First-principles data

rock-salt SrO (Fm-3m)
functional: HSEsol
remark: without LO-TO splitting
highest phonon wavenumber at q = 0 (without LO–TO splitting): 219 cm⁻¹
lab value: highest zone-centre phonon = 224 cm⁻¹

stannite Cu2ZnSnSe4
functional: vdW-DF3-opt2
remark: without LO-TO splitting
highest phonon wavenumber at q = 0 (without LO–TO splitting): 218 cm⁻¹
lab value: Cu2ZnSnSe4 (I-4): highest zone-centre phonon = 236 cm⁻¹ (powder, Raman)

thallium chloride TlCl (Pm-3m, cubic)
functional: optB86b-vdW
remark: without LO-TO splitting
highest phonon wavenumber at q = 0 (without LO–TO splitting): 59 cm⁻¹
lab value: zone-centre TO phonon = 63 cm⁻¹ (infrared reflectivity oscillator fit)

manganosite (MnO)
functional: SCAN
remark: without LO-TO splitting
highest phonon wavenumber at q = 0 (without LO–TO splitting): 245 cm⁻¹
lab value: highest zone-centre phonon = 267.8 cm⁻¹ (rock salt, paramagnetic, single crystal, 300 K, inelastic neutron scattering)

cubic BaF2 (Fm-3m)
functional: r2SCAN+D4
remark: without LO-TO splitting
highest phonon wavenumber at q = 0 (without LO–TO splitting): 245 cm⁻¹
lab value: highest zone-centre phonon = 240.9 cm⁻¹ (fluorite, single crystal, 300 K, Raman spectroscopy)

rock-salt TmTe (Fm-3m, cubic), 4f electrons in the valence
functional: HSE
remark: without LO-TO splitting
highest phonon wavenumber at q = 0 (without LO–TO splitting): 101 cm⁻¹
lab value: zone-centre TO phonon = 115 cm⁻¹ (IR reflectivity)

fluorite-type SrCl2 (Fm-3m, cubic)
functional: HSE
remark: without LO-TO splitting
highest phonon wavenumber at q = 0 (without LO–TO splitting): 176 cm⁻¹

zirconium tin sulfide ZrSnS3 (Pnma, orthorhombic)
functional: BEEF-vdW
remark: without LO-TO splitting
highest phonon wavenumber at q = 0 (without LO–TO splitting): 320 cm⁻¹
lab value: highest zone-centre phonon = 331.5 cm⁻¹ (single crystal, 5 K, Raman)